Task: estimate the HSEsol result for lanthanum aluminate (P3m1).
Answer: computed min. direct gap 3.071 eV
In experiments on LaAlO3 (perovskite, R-3c), the band gap is 5.6 eV.

Task: estimate the DFT (PBEsol) result for w-BN (P63mc) (+1.12% shear strain between [1-100] and [11-20]).
Answer: computed min. direct gap 8.171 eV
Experiment gives BN (hexagonal (h-BN), P63/mmc) a smallest direct gap of 6.45 eV (film, doped, 300 K, photocurrent excitation spectroscopy).

Q: What does PBE0@PBE give for YLuAl₂O₆ (I-42m) (at a pressure of 5 GPa)?
A: The computed min. direct gap is 6.382 eV.

Task: estimate the WC result for ordered AlP₀.₇₅Sb₀.₂₅ (Cm).
Answer: computed min. direct gap 0.676 eV

Q: What does mBJ give for MgLaAlO₄ (I4mm)?
A: The computed min. direct gap is 3.965 eV.

Q: What does AM05 give for TeSe2 (P43212)?
A: The computed min. direct gap is 0.907 eV.

Task: estimate the PBE+D3(BJ) result for MgCdZn₂Te₄ (Cm) (+2.25% (001) biaxial strain, out-of-plane dimension fixed).
Answer: computed min. direct gap 1.271 eV

Task: estimate the HSEsol result for Y₂GaAlO₆ (P-6m2).
Answer: computed min. direct gap 4.937 eV

Task: estimate the HSE06@PBE result for GeSi₂O₆ (C222) ((001)-plane biaxial strain: +0.8%).
Answer: computed min. direct gap 6.652 eV

Q: What does PBEsol+D3(BJ) give for GaBPSb (R3m)?
A: The computed min. direct gap is 1.358 eV.

Task: estimate the HSE06@PBE result for BaHfO₂F₂ (R3m) (at a pressure of 4.5 GPa).
Answer: computed min. direct gap 6.497 eV

Task: estimate the DFT (LDA) result for Lu₂GaScO₆ (P-6m2).
Answer: computed min. direct gap 2.813 eV

Task: estimate the hybrid DFT (HSE06) result for rock-salt PbTe (Fm-3m).
Answer: computed min. direct gap 1.096 eV
When it is measured, the smallest direct gap is 0.32 eV (rocksalt, 300 K, direct).

Task: estimate the MS2 result for MgZn5S6 (P3m1) (on the lattice of CdZn5S6).
Answer: computed min. direct gap 2.597 eV

Task: estimate the PBE+D3(BJ) result for bismuth selenide (Pnma) ((100)-plane biaxial strain: +1%).
Answer: computed min. direct gap 0.942 eV
Measurements on unstrained Bi2Se3 (quintuple-layer structure, R-3m) find a band gap of 0.3 eV (ARPES).

Task: estimate the DFT (PBE) result for B4AlSb5 (Imm2) (remark: doubtful: the gap is so narrow that the bands may be crossed or inverted).
Answer: computed min. direct gap 0.159 eV

Task: estimate the DFT (PBE) result for Tl₃Al₃P₃SbAs₂ (P31m) (at a pressure of 8 GPa).
Answer: computed min. direct gap 0.477 eV

Q: What does DFT (PBE) give for In₃GaTe₂Se₂ (F222) ((100)-plane biaxial strain: +0.5%) (remark: doubtful: the gap is so narrow that the bands may be crossed or inverted)?
A: The computed min. direct gap is 0.097 eV.

Q: What does HSEsol give for ordered Hf₀.₂₅Zr₀.₇₅S₂ (I-42m)?
A: The computed min. direct gap is 1.891 eV.

Task: estimate the DFT (PBE) result for thallium fluoride (Fm-3m).
Answer: computed min. direct gap 2.262 eV

Task: estimate the optB88-vdW result for AlInGa₂O₆ (R3) (using the ScInGa₂O₆ cell parameters).
Answer: computed min. direct gap 2.352 eV

Task: estimate the PBE0@PBE result for K₂LuAgI₆ (Fm-3m).
Answer: computed min. direct gap 4.019 eV

Q: What does GW (G₀W₀@PBE) give for BaSnHf₂O₆ (P4/mmm)?
A: The computed min. direct gap is 4.122 eV.

Q: What does r2SCAN+D3(BJ) give for ScHO₂ (P2₁/m)?
A: The computed min. direct gap is 4.720 eV.